Simulation summary

r²SCAN+U run on LiMgFeF6 (space group Cmmm), element: Li finished: mean binding energy of the Li = 7.09 eV per atom, mean voltage for removing all the Li = 7.09 V, swelling with the Li, against the emptied crystal = -0.9 %, energy above rivals with all the Li removed = 91 meV per atom, mean voltage of taking out all its Li = 7.09 V
r2SCAN run on NiVN (nickel vanadium nitride) (space group P3m1) finished: shear modulus = 145 GPa, Young's modulus = 364 GPa
PBEsol+U+V run on double perovskite LiBa2OsO6, element: Os finished: mean U by linear response = 4.76 eV, mean V to the ligands by linear response = 1.21 eV, d share of the valence-band top by PBEsol+U+V = 30 %
r²SCAN+rVV10 run on CrBrCl2 (space group C2/m) (remark: the magnetic order is undecided) finished: largest atomic moment = 2.72 μB, magnetisation = 0.37 T, lead of parallel spins over the best other order = 0.0 meV per magnetic atom
r2SCAN run on AlSi (aluminum silicide) (space group F-43m) finished: formation energy = 0.45 eV per atom
PBE run on Zr2GaN (zirconium gallium nitride) (space group P63/mmc) finished: volume = 16.3 Å³ per atom
r²SCAN+rVV10 run on Cu3SeS5 (space group P2/m) finished: volume = 16.7 Å³ per atom
r2SCAN run on Ba2Cu2ThS5 (space group C2/m) finished: volume = 24.0 Å³ per atom; vs expt.: volume 23.49 Å³/atom (100 K, diffraction)
r²SCAN+U run on Fe2O3 (iron oxide) (space group Ibca) finished: formation energy = -1.66 eV per atom; vs expt.: Fe2O3 (α, R-3c): formation enthalpy -824.2 kJ/mol (298 K)
r²SCAN+U run on TlFeF3 (thallium iron fluoride) (space group Cmmm) finished: volume = 14.6 Å³ per atom
r2SCAN run on Ag3BO3-II (space group R-3c) finished: theoretical least direct gap = 0.87 eV
r2SCAN run on CsBiS2 (cesium bismuth sulfide) (space group R-3m) finished: magnetic moment = 0.00 μB per atom
r2SCAN run on ZnTcF6 (zinc technetium fluoride) (space group R-3) finished: formation energy = -2.52 eV per atom
r2SCAN run on WMoO6 (space group P4mm) finished: formation energy = -2.17 eV per atom
PBE run on Ti2MoCu intermetallic (space group P4/mmm) finished: formation energy = -0.14 eV per atom
r2SCAN run on Cr6ZnAs6Te (space group R3m) finished: magnetic moment = 0.02 μB per atom
r2SCAN run on KCaO6(O2) (space group I-4c2) finished: magnetic moment = 0.10 μB per atom
r²SCAN+rVV10 run on BeI2 (beryllium iodide) (space group I-42d) finished: volume = 32.0 Å³ per atom; vs expt.: BeI2 (Ibam): volume 34.29 Å³/atom (diffraction)
r2SCAN run on Mg2Pd4HgBi intermetallic (space group P4/mmm) finished: theoretical band gap = 0.00 eV
r²SCAN+U run on FeO (iron oxide) (space group C2/c) finished: density = 5.67 g/cm³, energy above competing phases = 93 meV/atom; vs expt.: FeO (wüstite, Fm-3m): density 5.7 g/cm³
optB86b-vdW run on HgGaI3Br (space group P-1) finished: formation energy = -0.46 eV per atom
r²SCAN+rVV10 run on Na4OCl2 (space group I4/mmm) finished: volume = 19.0 Å³ per atom
r2SCAN run on YbVO4 (space group Cmcm) finished: largest atomic moment = 0.94 μB
r2SCAN run on K2MgCdF6 (potassium magnesium cadmium fluoride) (space group P4/mmm) finished: density = 3.71 g/cm³, energy above competing phases = 26 meV/atom, cohesive energy = 4.09 eV/atom
HSE06 run on Ag2PbS2 (silver lead sulfide) (space group P-3m1) finished: formation energy = -0.29 eV per atom
r2SCAN run on VBeSi (space group P63/mmc) finished: bulk modulus = 167 GPa
rev-vdW-DF2 run on PtGa2I8 (platinum gallium iodide) (space group C2/m) finished: volume = 39.1 Å³ per atom
r2SCAN run on CsP2N3F2 (space group Pmn21) finished: formation energy = -1.47 eV per atom
r2SCAN run on Na2Co3S6 (sodium cobalt sulfide) (space group P-31m) finished: magnetic moment = 0.00 μB per atom
r2SCAN run on K3AsO3S (space group R3c) finished: density = 2.63 g/cm³, energy above competing phases = -1 meV/atom, cohesive energy = 3.80 eV/atom
r2SCAN run on Li3FeN2 (lithium iron nitride) (space group Cm), species: Li finished: energy given off on taking up solid Li = 0.06 eV per Li atom, mass that the first step takes up as Li = 19.9 %
r2SCAN run on KPt2ScO6 (space group Cmcm) finished: volume = 16.0 Å³ per atom